Computed values

Formula & Symmetry & System & Theory & Remark & Highest-frequency Γ mode without LO–TO splitting [cm⁻¹] & measured \\
\hline
SnCdF4 & R-3m & - & PBEsol & without LO-TO splitting & 332 & - \\
ZnTiCo6C2 & P4/mmm & - & MACE-MPA-0 (machine-learned potential) & without LO-TO splitting & 663 & - \\
rock-salt LiCl & - & - & PBEsol & without LO-TO splitting & 209 & LiCl (Fm-3m): highest zone-centre phonon 201 cm⁻¹ (film, far-infrared transmission) \\
BaFe2SnO6 & P4/mmm & - & PET-OMat-S (machine-learned potential) & without LO-TO splitting & 562 & - \\
rock-salt TiN & - & - & r²SCAN+SOC & without LO-TO splitting & 523 & - \\
ZrTe₂ & P3̄m1, trigonal & (0001) biaxial strain, ε∥ = +2%, ε⊥ = 0 & PBE+D3(BJ) & without LO-TO splitting & 217 & - \\
w-BN & - & - & PBE & without LO-TO splitting & 1116 & BN (hexagonal, AA' stacking, P63/mmc): highest zone-centre phonon 1366 cm⁻¹ (Raman spectroscopy) \\
ZrS₂ & - & 2D sheet, uniaxially strained by +1.5% along a shortest lattice vector & PET-MAD-S 1.6 (machine-learned potential) & without LO-TO splitting & 333 & - \\
Ca₂PBr & P6̄m2, hexagonal & - & LDA & without LO-TO splitting & 249 & - \\
antiperovskite Ti₃AlN & - & at 1.5 GPa & PET-MAD-S 1.6 (machine-learned potential) & without LO-TO splitting & 668 & - \\
Fe₂ZnB₂ & Cmmm, orthorhombic & - & MACE-MPA-0 (machine-learned potential) & without LO-TO splitting & 872 & - \\
CuAu-ordered InGaP₂ & - & - & GFN1-xTB (tight binding) & without LO-TO splitting & 334 & InGaP2 (alloy, F-43m): highest zone-centre phonon 372 cm⁻¹ (infrared transmission) \\
wurtzite GaAs & - & - & PBEsol & without LO-TO splitting & 264 & GaAs (P63mc): highest zone-centre phonon 267 cm⁻¹ (nanostructure, Raman scattering at room temperature) \\
wurtzite GaN & - & at 5 GPa & PBE & without LO-TO splitting & 677 & GaN (P63mc) at ambient pressure: highest zone-centre phonon 692 cm⁻¹ (300 K, inelastic x-ray scattering) \\
GaS & - & 2D sheet & PBE & without LO-TO splitting & 348 & - \\
SiGeO4 & Cmmm & -1.5% biaxial strain in the (001) plane & PBEsol & without LO-TO splitting & 903 & - \\